Simulation summary

## YSc2InN4 (Pmm2), -1% biaxial strain in the (001) plane
r2SCAN results
hole eff. mass (directional harmonic avg.): 0.464 m_0
strain energy per atom: 3.566 meV per atom
average in-plane normal stress (+ tensile, − compressive): -4.287 GPa

## Cu4As2Se (P-6m2)
MACE-MPA-0 (machine-learned potential) results
lowest zone-centre optic mode frequency (negative when imaginary): -63.88 cm-1

## ZnCuO2 (P-4m2)
SevenNet-0 (machine-learned potential) results
mean atomic volume: 12.1 Å³ per atom

## WTiN2 (R-3m)
PBE results
mean atomic volume: 9.9 Å³ per atom

## WTiO5 (I4mm)
LDA results
remark: doubtful
hole eff. mass (directional harmonic avg.): 1.419 m_0

## Sn2Zn4SiGeO12 (R3), at 2.5 GPa
PBE results
m_e*: 0.21 m_0

## ferroelectric orthorhombic zirconium dioxide
PET-OMat-S (machine-learned potential) results
mean atomic volume: 11.6 Å³ per atom
measured: volume 11.28 Å³/atom (diffraction)

## Ru2LaGe2 (I4/mmm)
WC+SOC results
computed band gap E_g: 0.00 eV

## VCoAgO4 (Pnma)
PBE+U results
formation energy: -1.63 eV per atom

## SnAg3 (P-6m2), at 2.5 GPa
PBE results
D(E) averaged from about 0.2 eV below to about 0.2 eV above E_F: 0.260 states/eV per atom
mean carrier speed at the Fermi energy: 12.41 10⁵ m/s

## Mg2PtO4 (Imma), -2.25% uniaxial strain along [001]
LDA results
hole eff. mass (directional harmonic avg.): 1.548 m_0
strain energy per atom: 1.733 meV per atom
uniaxial stress σ (positive in tension): -2.037 GPa

## ZrSi5C5Sn (P3m1)
PBEsol results
D(E) averaged from about 0.4 eV below to about 0.4 eV above E_F: 0.212 states/eV per atom

## Mn2SrBaO6 (P-6m2), no spin
r2SCAN results
length of lattice vector a: 5.554 Å
unit cell dimension c: 4.710 Å
crystallographic density D_x: 5.686 g/cc
mean nearest-neighbour distance: 2.055 Å

## Al2SeS, sheet, +3% biaxial strain in its plane
r2SCAN results
strain energy per atom: 15.79 meV per atom
average in-plane stress (tensile positive): 2.923 N/m

## copper monoselenide (CuSe) (F-43m)
PET-OMAD-S (machine-learned potential) results
remark: doubtful: it includes the strain energy of another functional's geometry
energy difference ΔE with respect to the Cmcm phase: 18.64 meV per atom

## NbTaTe2Se2, freestanding sheet
PBEsol results
vacuum work function: 5.17 eV

## VCo3N (Pm-3m), +0.5% biaxial strain in the (001) plane
RPBE results
D(E) averaged from about 0.2 eV below to about 0.2 eV above E_F: 1.008 states/eV per atom
spin polarization ratio near the Fermi energy: 35.78 %
highest spin magnetic moment among all atomic sites: 1.404 μ_B

## magnesium silicon nitride (MgSiN2) (R3m), +1.5% biaxial strain in the (0001) plane
PBE results
strain energy per atom: 5.523 meV per atom
average in-plane normal stress (+ tensile, − compressive): 5.310 GPa

## MgCdZn2O4 (Amm2)
PBEsol+D3 results
mean atomic volume: 13.2 Å³ per atom

## Cu2In2S3Se (C2)
r2SCAN results
formation energy: -0.63 eV per atom

## orthorhombic silicon disulfide (Ibam)
rVV10 results
remark: without LO-TO splitting
maximum zone-center phonon frequency (no LO-TO splitting): 589 cm-1
measured: highest zone-centre phonon 630 cm⁻¹ (bulk chain structure of edge-sharing tetrahedra, Raman)

## hafnia (HfO2) (P42/nmc), at 8 GPa
PBEsol results
lowest zone-centre optic mode frequency (negative when imaginary): 113.3 cm-1
ε_∞ (isotropic average): 5.172
measured: HfO2 (phase not stated) at ambient pressure: electronic permittivity 4 (refractive index squared)

## Ga2PAs (Pmn21)
PBEsol results
longitudinal acoustic velocity (polycrystalline average): 5.436 km/s
isotropic aggregate V_S: 3.174 km/s
Debye temperature (elastic): 377.9 K

## Ti2SiGe (C2/m), +2% biaxial strain in the (001) plane
PBEsol results
lowest zone-centre optic mode frequency (negative when imaginary): 22.67 cm-1

## AsAlO3 (R3m), at 4.5 GPa
PBE results
m_e*: 0.70 m_0

## MoC2 (I4/mmm)
PBE results
computed band gap E_g: 0.00 eV

## silicon dioxide (SiO2) (Pna21), -3% biaxial strain in the (001) plane
vdW-DF2 results
mean atomic volume: 13.3 Å³ per atom
measured: unstrained SiO2 (P3221): volume 12.56 Å³/atom (diffraction)

## MoW (Cmme), +2% biaxial strain in the (010) plane
r2SCAN results
mean atomic volume: 16.1 Å³ per atom

## Cr2KCs2F9 (P63/mmc)
PBE+U results
formation energy: -3.10 eV per atom

## InAu2Yb (Fm-3m), +0.75% biaxial strain in the (111) plane
PBEsol results
D(E) averaged from about 0.2 eV below to about 0.2 eV above E_F: 0.372 states/eV per atom
mean carrier speed at the Fermi energy: 9.954 10⁵ m/s
strain energy per atom: 1.004 meV per atom
average in-plane normal stress (+ tensile, − compressive): 1.103 GPa

## Mn2SeTe (R-3m), +2.4% shear strain between [11-20] and [1-100]
PET-OMat-S (machine-learned potential) results
strain energy per atom: 0.969 meV per atom
shearing stress: 0.607 GPa

## Sc4InN5 (I4/mmm)
PBE results
mean atomic volume: 11.8 Å³ per atom